Computed values

CaBi4S7 (space group Cm) by r2SCAN and r2SCAN+rVV10 => electronic dielectric constant 10.1, refraction index 3.18, optical birefringence 0.458, optical reflectivity at photon energies below E$_{g}$ 0.272, electronic polarizability α$_{e}$ 55.2 Å³ per formula unit, largest ω$_{LO}$ among the polar modes 312 cm⁻¹
rhombohedral Li$_{8}$SnO$_{6}$ (space group R$\bar{3}$) by DFT-HSE06 => electronic dielectric constant 3.00, refraction index 1.73, optical birefringence 0.017, optical reflectivity at photon energies below E$_{g}$ 0.072, electronic polarizability α$_{e}$ 12.4 Å³ per formula unit
rhombohedral Mg$_{3}$N$_{2}$ (space group R$\bar{3}$c) by DFT-HSE06 => electronic dielectric constant 5.19, refraction index 2.28, optical birefringence 0.170, optical reflectivity at photon energies below E$_{g}$ 0.152, electronic polarizability α$_{e}$ 8.32 Å³ per formula unit [lab value: Mg3N2 (Ia-3): refractive index = 2.3 (film, at 886 nm, spectroscopic ellipsometry)]
ScPS4 (space group P-1) by DFT-HSE06 => electronic dielectric constant 5.16, refraction index 2.27, optical birefringence 0.411, optical reflectivity at photon energies below E$_{g}$ 0.151, electronic polarizability α$_{e}$ 18.3 Å³ per formula unit